Simulation summary

* VTaC2 (space group P-6, #174): r2SCAN (remark: doubtful: it includes the strain energy of another functional's geometry) E_form -0.07 eV atom⁻¹
* TaMoS3Se (space group P3m1): vdW-DF (remark: doubtful: it includes the strain energy of another functional's geometry) E_form -1.05 eV atom⁻¹
* GaN (space group P63/mmc): LDA E_form -0.21 eV atom⁻¹; vs expt.: GaN (P63mc): formation enthalpy -130 kJ/mol, or -0.67 eV per atom (a quantity whose measured values have been debated)
* Tl3Ga3Se5Te (space group Cm, #8): PET-OMAD-S+D3(BJ) (machine-learned potential) E_form -0.28 eV atom⁻¹
* WZr7N8 (space group P-3m1, #164): PBE (remark: doubtful: it includes the strain energy of another functional's geometry) E_form -1.25 eV atom⁻¹
* FeCo2Ni (space group P-6m2): r2SCAN (remark: doubtful: it includes the strain energy of another functional's geometry) E_form 0.03 eV atom⁻¹
* BaSrZr2O6 (space group Amm2, #38): r2SCAN (remark: doubtful: it includes the strain energy of another functional's geometry) E_form -3.62 eV atom⁻¹
* ZrVC2 (space group P4/mmm): SevenNet-l3i5 (machine-learned potential) E_form -0.38 eV atom⁻¹
* ScRuGa2 (space group Fm-3m, #225): SevenNet-0 (machine-learned potential) E_form -0.52 eV atom⁻¹
* ZrTi3Si4 (space group Pm): LDA E_form -0.87 eV atom⁻¹
* Cu2V4O11 (space group C2/m): WC (remark: doubtful: it includes the strain energy of another functional's geometry) E_form -1.96 eV atom⁻¹
* NbWCo4 (space group F-43m): MACE-MPA-0 (machine-learned potential) E_form -0.06 eV atom⁻¹